Simulation summary

Compound & Space group & Case & Method & Remark & Result & measured \\
\hline
TaNb₃Co₈ & P3m1, #156 & nonmagnetic calculation & r2SCAN meta-GGA & - & density of states N(E) averaged over approximately EF ± 0.4 eV 1.374 states/eV per atom & - \\
BaSrTi₂O₆ & Fm3̄m, #225 & - & DFT (PBEsol) & doubtful & directionally averaged hole effective mass (harmonic mean) 1.125 m_e & - \\
GeSi₄C₄Sn & P3m1, #156 & +0.8% (112̄0) biaxial strain & DFT (PBE) & - & perpendicular strain ε⊥ along the (112̄0) normal -0.388 % & - \\
In₂GeSiO₇ & C2/m, #12 & ordered, space group C2/m, 100% unlike pairs & DFT (PBE) & - & formation energy per atom -1.93 eV/atom & - \\
CuAu-ordered GaAlN₂ & - & - & RPBE & doubtful: it includes the strain energy of another functional's geometry & formation energy per atom -0.70 eV/atom & - \\
TaNbCN & P4/mmm & +4.5% uniaxial strain along [001] & SCAN & - & density of states N(E) averaged over approximately EF ± 0.2 eV 0.381 states/eV per atom; average Fermi velocity 8.406 10⁵ m/s; strain energy 36.40 meV/atom; longitudinal stress in uniaxial tension (+) or compression (−) 22.54 GPa & - \\
vacancy-ordered double perovskite Rb₂SnBr₆ & Fm3̄m, #225 & - & HSE06@PBE & - & calculated Eg (direct) 2.303 eV & - \\
In₄GaSb₃P₂ & Imm2, #44 & - & PBE+D3(BJ) & doubtful: it includes the strain energy of another functional's geometry & formation energy per atom -0.11 eV/atom & - \\
CrVP₂ & P3̄m1, #164 & - & PET-OMat-S (machine-learned potential) & - & lowest zone-center optical phonon frequency (negative if imaginary) 237.8 cm^-1 & - \\
Ti₂Ag & I4/mmm, #139 & +1% (001) biaxial strain & PET-OMat-S (machine-learned potential) & - & strain energy 1.203 meV/atom; mean in-plane stress (negative in compression) 1.011 GPa & - \\
β-GaN & - & -0.75% (001) biaxial strain & GFN1-xTB (tight binding) & - & volume per atom 12.8 Å3/atom & unstrained GaN (P63mc): volume = 11.52 Å³/atom (diffraction) \\
PbSi₅Ge₆ & Cm, #8 & - & DFT (PBEsol) & - & formation energy per atom 0.10 eV/atom & - \\
Hf₂Nb₃ & Fmmm, #69 & +1.5% (100) biaxial strain & PET-OMat-S (machine-learned potential) & - & volume per atom 19.9 Å3/atom & - \\
PdS₂ & P6₃/mmc, #194 & - & SCAN & doubtful: it includes the strain energy of another functional's geometry & total energy with respect to the Pbca structure 397.2 meV/atom & - \\
zinc-blende TaC & - & - & PET-OMat-S (machine-learned potential) & - & K0 220 GPa & TaC (Fm-3m): bulk modulus = 330 GPa (298 K, isothermal) \\
CoFe & Cmmm & - & DFT (PBE) & - & net magnetization 2.17 Bohr magnetons per atom & CoFe (Pm-3m): saturation moment per atom = 2.4 μB (nearly complete atomic order) \\
Ba2ZrSnO6 & P4/mmm & - & r2SCAN meta-GGA & - & CBM effective mass 0.33 m_e & - \\
ScInN₂ & R3̄m, #166 & -3.6% (0001) biaxial strain & DFT (PBEsol) & without LO-TO splitting & highest Γ-point phonon frequency 626 cm^-1 & - \\
Ge2PBr & - & sheet, +1.2% uniaxial strain along a shortest lattice vector & SCAN & - & valence band maximum below the vacuum level 5.73 eV & - \\
GaAl₃N₄ & Pm, #6 & +2.25% (001) biaxial strain & DFT (PBEsol) & - & volume per atom 11.0 Å3/atom & - \\
CrCl₃ & - & 2D sheet & PBEsol+U & - & maximum local spin moment 2.857 μ_B & - \\
W₂SiGe & Pmmm, #47 & - & TPSS & doubtful: it includes the strain energy of another functional's geometry & formation energy per atom 0.30 eV/atom & - \\
Ga₃PAs₂ & I4̄m2, #119 & constrained to the Al₃PAs₂ lattice & r²SCAN0 & - & calculated band gap Eg 2.35 eV & - \\
LaMnCu & Imma, #74 & - & MACE-MPA-0 (machine-learned potential) & not the ground state & formation energy per atom 0.05 eV/atom & - \\